Computed values

CoMnNi₄ (Pmm2), under 5 GPa by MEAM (force field) -> atomic volume 11 Å3/atom
AgCuLaZn₃ (P-6m2) by r2SCAN -> atomic volume 18 Å3/atom
ordered Mg₀.₅Zn₀.₅La (Fm-3m) by r2SCAN -> atomic volume 29 Å3/atom
Cd₂HgMgSSe₃ (Pm) by LDA -> atomic volume 26 Å3/atom
Bi2Te5 (C2/m) by rVV10 -> atomic volume 38 Å3/atom
AlAs₄Ga₄N (P1) by PET-OMat-S+D3(BJ) (machine-learned potential) -> atomic volume 20 Å3/atom
CdHgTe₅Zn₃ (Imm2) by PET-OMAD-S (machine-learned potential) -> atomic volume 30 Å3/atom
Al₃Li (Cmmm) by MACE-MPA-0 (machine-learned potential) -> atomic volume 16 Å3/atom
CSn₉ (R3m) by PBEsol -> atomic volume 31 Å3/atom
Al₂Ta (P6/mmm) by LDA -> atomic volume 16 Å3/atom
AgBi₂O₆Ru (R3) by HSE06 (remark: doubtful) -> atomic volume 14 Å3/atom
PtTe (R3m) by SevenNet-0 (machine-learned potential) -> atomic volume 23 Å3/atom; vs experimental value: PtTe (P63/mmc): volume = 19.93 Å³/atom (diffraction)
MgZn7S4O4 (Cm) by r2SCAN -> atomic volume 15 Å3/atom
AsBaO₃ (Fm-3m) by vdW-DF2 -> atomic volume 14 Å3/atom
F₆Tl₂Zr (P-3m1) by PBEsol -> atomic volume 17 Å3/atom
CaMgTe₂ (P4/mmm) by PET-OMAD-S (machine-learned potential) -> atomic volume 29 Å3/atom